Simulation summary

Compound  Space group  Case  Functional  Remark  Result  measured
tetragonal Ca4 La1 Mg1  P4/mmm, No. 123  -  HSE06  -  ΔEf 0.02 eV/atom  -
ZnCd4S2Te3  R3m  -  r²SCAN  without LO-TO splitting  highest Γ-point phonon frequency 305 cm^-1  -
rhombohedral Al1 Ga3 O8 Zn2  R-3m, No. 166  under biaxial strain of +1.5% in the (0001) plane  HSE06+BSE  -  n_BSE(589 nm) 1.934  -
tetragonal Sc1 Zn1 Zr2  P4mm, No. 99  -  AM05  -  ΔEf -0.16 eV/atom  -
Hg5Se3Te2  R3m  -  r2SCAN+SOC  -  ΔEf -0.25 eV/atom  -
cubic Bi1 Rh1 S1  P213, No. 198  -  PET-OMAD-S (machine-learned potential)  without LO-TO splitting  highest Γ-point phonon frequency 308 cm^-1  -
monoclinic Ag2 Ba1 F8 Ti1  P2/m, No. 10  at p = 2 GPa  GGA-PBEsol  -  V/N 14.8 Å³ per atom  -
orthorhombic Ba2 Cu1 Pt1  Amm2, No. 38  -  TM  -  computed band gap Eg 0.00 eV  -
CsK2InCl6  R3  +2% biaxial strain in the (0001) plane  HSE06+BSE  -  lowest direct exciton binding energy 2.003 eV; energy of the first bright exciton 3.714 eV; n_BSE(589 nm) 1.732  -
hexagonal Ba1 O1 Te1 Zn1  P63mc, No. 186  -  r²SCAN  -  V/N 25.9 Å³ per atom  -
rhombohedral As4 Hg1 In4 Se1  R3m, No. 160  -  r²SCAN  without LO-TO splitting  highest Γ-point phonon frequency 224 cm^-1  -
SrHfPt2  P4/mmm  -  r²SCAN  -  ΔEf -1.01 eV/atom  -
CsRbK4Te2H2  I4/mmm  -  r2SCAN+D3(BJ)-ATM  -  mean clamped-ion dielectric constant 3.647; zero-frequency electronic refractive index (directional average) 1.910; birefringence (ne − no) 0.002  -
triclinic Br2 Cl1 Sb1  P1, No. 1  -  DD-RSH-CAM+SOC  -  computed band gap Eg 4.75 eV  -
rhombohedral As1 Ga3 In1 Sb3  R3m, No. 160  -  PET-OMat-S (machine-learned potential)  -  ΔEf -0.13 eV/atom  -
tetragonal Ag1 Ca1 O4 P1  I-4, No. 82  -  AFQMC  -  atomisation energy per atom 5.066 eV/atom  -
orthorhombic Cd1 P1 Sb1  I212121, No. 24  -  HSEsol  -  computed smallest valence-to-conduction band gap at the same k-point 1.397 eV  -
tetragonal Co1 In2  P4/mmm, No. 123  -  HSE06  -  C13 59.65 GPa; C33 243.5 GPa; C44 32.92 GPa; ν_VRH 0.292; polycrystalline longitudinal sound velocity 4.485 km s⁻¹; polycrystalline transverse sound velocity 2.432 km s⁻¹  -
BaSiClF5  I4mm  -  GGA-PBEsol  -  electron effective mass m* 0.55 m_e  -
hexagonal Gd1 In1 Tm1  P63/mmc, No. 194  -  PET-OMat-S (machine-learned potential)  -  Debye temperature (elastic) 189.7 K  -
tetragonal O4 Si1 Sr2  I4/mmm, No. 139  -  HSE06+BSE  -  n_BSE(589 nm) 2.002  O4 Si1 Sr2 (phase not stated): refractive index = 1.758 (at 589 nm, greatest principal value)
orthorhombic Ba1 O4 Y2  Cmcm, No. 63  -  PET-MAD-S 1.6 (machine-learned potential)  -  lowest ω_opt(Γ) (< 0 if imaginary) 59.69 cm^-1; mean phonon thermal conductivity κph at a temperature of 300 K 6.876 W m-1 K-1; isotopically pure lattice thermal conductivity κ_pure at 300 K, averaged over x, y and z 6.900 W m-1 K-1  Ba1 O4 Y2 (Pnma): thermal conductivity = 3.9 W/(m K) (polycrystal, 88% dense, 298 K, laser flash with Neumann-Kopp heat capacity)
Rh3Pd  I4/mmm  -  BEEF-vdW  -  basal-plane ρλ 4.421 10⁻¹⁶ Ω m²; out-of-plane (c-axis) ρλ product 6.079 10⁻¹⁶ Ω m²  -
MoSi2-type Au2Al  -  under biaxial strain of -0.5% in the (001) plane  HSE12  without LO-TO splitting  highest Γ-point phonon frequency 200 cm^-1  -